Computed values

DFT-HSE06 predicts that rhombohedral Mo₃IrPtAl₃ (space group R3, #146) has a theoretical energy gap of 0.00 eV.
As measured, unstrained MnCo2Al (Fm-3m) has a saturation moment per atom of 1.002 μB (polycrystal, 4.2 K, magnetisation at 70 kOe). DFT-r2SCAN gives MnCo2Al (space group Fm-3m) (+1.5% biaxial strain in the (001) plane, other dimensions held) a net magnetic moment μ of 1.21 μ_B/atom.
PET-OMat-S (machine-learned potential) predicts that Ti3Nb2Ru3 (space group Cmmm) has a bulk modulus B of 193 GPa.
r2SCAN+rVV10 predicts that a two-dimensional (2D) nanosheet of Nb₂S₂SeTe (remark: doubtful) has a work function φ of 5.87 eV.